Simulation summary

* CN3Nb2Ta2 (space group No. 123), under 6 GPa pressure: PET-OMat-S (machine-learned potential) atomic volume 10.8 Å^3/atom
* tantalum diselenide (TaSe2) (space group No. 194): DFT-LDA atomic volume 20.8 Å^3/atom [experiment: volume = 21.58 Å³/atom (diffraction)]
* Zn2STe (space group R3m): PBE+D3 atomic volume 24.1 Å^3/atom
* O6ScTi2Y (space group No. 156): SevenNet-l3i5 (machine-learned potential) atomic volume 11.2 Å^3/atom
* rock-salt HfN (space group Fm-3m), +2.4% biaxial strain in the (001) plane: optB88-vdW atomic volume 12.0 Å^3/atom [experiment: unstrained HfN (Fm-3m): volume = 11.53 Å³/atom (diffraction)]
* Ge3O8Ti (space group No. 47): SevenNet-0 (machine-learned potential) atomic volume 10.0 Å^3/atom
* CaO6Sc2Sn (space group No. 146): SevenNet-l3i5 (machine-learned potential) atomic volume 12.8 Å^3/atom
* Co2HfSi2 (space group No. 139), (001) plane strained biaxially by +1.2%: PET-OMat-S (machine-learned potential) atomic volume 13.6 Å^3/atom
* rutile vanadium dioxide (space group No. 136), under 6 GPa pressure: DFT (PBEsol) atomic volume 9.5 Å^3/atom [experiment: VO2 (P42/mnm) at ambient pressure: volume = 9.77 Å³/atom (diffraction)]
* TaNbAsP (space group Imm2), -1.5% uniaxial strain along [100]: DFT (PBEsol) atomic volume 16.2 Å^3/atom
* cubic perovskite strontium hafnate, under 4.5 GPa pressure: rSCAN atomic volume 13.5 Å^3/atom
* OTe3Zn4 (space group No. 8): MACE-MPA-0 (machine-learned potential) atomic volume 25.9 Å^3/atom
* Sb2Te3 (space group R-3m), at 6 GPa: PBE+D3(BJ) atomic volume 28.0 Å^3/atom [experiment: Sb2Te3 (R-3m) at ambient pressure: volume = 31.97 Å³/atom (302 K, diffraction)]
* Mo3NbTa3W (space group No. 35), (001) plane strained biaxially by -0.5%: PET-OMAD-S (machine-learned potential) atomic volume 16.3 Å^3/atom
* BiTe3 (space group R3m): PET-OMat-S (machine-learned potential) atomic volume 33.2 Å^3/atom
* niobium(V) oxide (Nb2O5) (space group No. 65), uniaxially strained by +1.6% along [100]: SevenNet-0 (machine-learned potential) atomic volume 14.5 Å^3/atom [experiment: unstrained Nb2O5 (C2/c): volume = 11.91 Å³/atom (diffraction)]